DFT results

1. TiZrSe₂Te₂ (C2/m, No. 12): rVV10 crystal density 5.623 g/cc, mean nearest-neighbour distance 2.700 Å, length of lattice vector a 14.46 Å, unit-cell edge length b 3.803 Å, c lattice constant 6.603 Å, ∠(a, c) of the conventional cell 116.0 degrees
2. AuCu₅ (Pmmn, No. 59), +1.5% [001] uniaxial strain, lateral dimensions fixed: PET-OMat-S (machine-learned potential) strain energy Es 1.684 meV per atom, axial stress under uniaxial loading (tensile positive) 2.727 GPa
3. Pb₂Sn₄Zn₂SeS₇ (P1, No. 1): PET-OMAD-S (machine-learned potential) volume 24 A^3/atom
4. C4H6I2N2Zn (Cmcm), at 2 GPa: rVV10 (remark: without LO-TO splitting) highest phonon wavenumber at q = 0 (without LO–TO splitting) 3092 cm^-1
5. TaCr₂B₄ (Immm, No. 71): r2SCAN length of lattice vector a 3.006 Å, unit-cell edge length b 3.093 Å, c lattice constant 13.12 Å, crystal density 8.935 g/cc, mean nearest-neighbour distance 1.974 Å
6. Li2HgSnS2Te2 (Ama2): HSE06 (remark: doubtful: it includes the strain energy of another functional's geometry) energy difference ΔE with respect to the Fmm2 ordered configuration 81.64 meV per atom
7. YSi2 (P6/mmm), +2.25% shear strain between [1-100] and [11-20]: AM05 calculated band-gap energy 0.0 eV; vs lab value: unstrained YSi2 (phase not stated): band gap = 0 eV (metallic, no gap)
8. YTaBi2O8 (Imm2): HSE06 (remark: doubtful: it includes the strain energy of another functional's geometry) enthalpy of formation -2.1 eV atom⁻¹
9. A15 V₃Au (Pm3̄n, No. 223): HSE06 enthalpy of formation 0.0 eV atom⁻¹
10. nickel (Ni) (Pm3̄n, No. 223): rSCAN density of states N(E) averaged over approximately EF ± 0.2 eV 1.969 states/eV per atom, spin polarization P close to the Fermi level -86.13 %, maximum local spin moment 0.722 μB; vs lab value: Ni (Fm-3m): ordered moment = 0.62 μB (for Ni, neutron scattering)
11. Mn₃P (I4̄, No. 82), uniaxial strain ∥ [001]: +1.6%: SevenNet-l3i5 (machine-learned potential) volume 11 A^3/atom; vs lab value: unstrained Mn3P (I-4): volume = 12.13 Å³/atom (diffraction)
12. MgCu₂Zn₃O₆ (P31m, No. 157): MACE-MPA-0 (machine-learned potential) Voigt–Reuss–Hill shear modulus 25.35 GPa, aggregate Young's modulus Y (VRH) 71.16 GPa, c11 160.8 GPa, c12 115.0 GPa, c13 94.76 GPa, c33 174.6 GPa
13. TiTa2C (Cmmm): SG4 lowest zone-center optical phonon frequency (negative if imaginary) 110.7 cm^-1
14. YGaCO (P6₃mc, No. 186): ωB97X strong-absorption onset (α = 10 μm⁻¹) 8.281 eV, spectral reflectance at 589 nm 12.82 %, 589 nm refractive index 2.115, Im(ñ) at 589 nm 0.000, 193 nm refractive index 2.472, Im(ñ) at 193 nm 0.000
15. CuV₃O₈ (C2/m, No. 12): HSE06 (remark: doubtful) calculated band-gap energy 2.2 eV
16. Cu3Sn2Sb (P4/mmm): PBEsol (remark: doubtful) density of states N(E) averaged over approximately EF ± 0.2 eV 0.402 states/eV per atom
17. BaMn₂F₆ (P3̄1m, No. 162), up-up-down spin configuration: PBEsol+SOC net magnetic moment μ 0.4 μB per atom
18. VRhCoIr (Pmmm, No. 47): MACE-MPA-0 (machine-learned potential) Voigt–Reuss–Hill shear modulus 158.7 GPa, aggregate Young's modulus Y (VRH) 398.6 GPa, Hill-averaged Poisson ratio 0.256, polycrystalline P-wave velocity 6.136 km s⁻¹, transverse elastic wave velocity in the polycrystal 3.513 km s⁻¹, Debye temperature from elastic constants 493.2 K
19. Ir₂GeB₂ (I4/mmm, No. 139): LDA density of states N(E) averaged over approximately EF ± 0.2 eV 0.367 states/eV per atom
20. Al₇N₃As₃Sb (Imm2, No. 44): r2SCAN calculated band-gap energy 0.0 eV
21. Hf₃GeN (Cmcm, No. 63), (100) plane strained biaxially by +1.6%: PBEsol density of states N(E) averaged over approximately EF ± 0.2 eV 0.385 states/eV per atom, strain energy Es 6.391 meV per atom, average in-plane normal stress (+ tensile, − compressive) 4.169 GPa
22. W₂Ru₅Ni (Amm2, No. 38), (001) plane strained biaxially by -2%: HSE06 density of states N(E) averaged over approximately EF ± 0.2 eV 0.398 states/eV per atom
23. Fe₂PtNi₃ (P4/mmm, No. 123), (001) plane strained biaxially by -0.8%: PBEsol net magnetic moment μ 1.2 μB per atom
24. WNi₇ (I4/mmm, No. 139): PET-OMat-S (machine-learned potential) volume 11 A^3/atom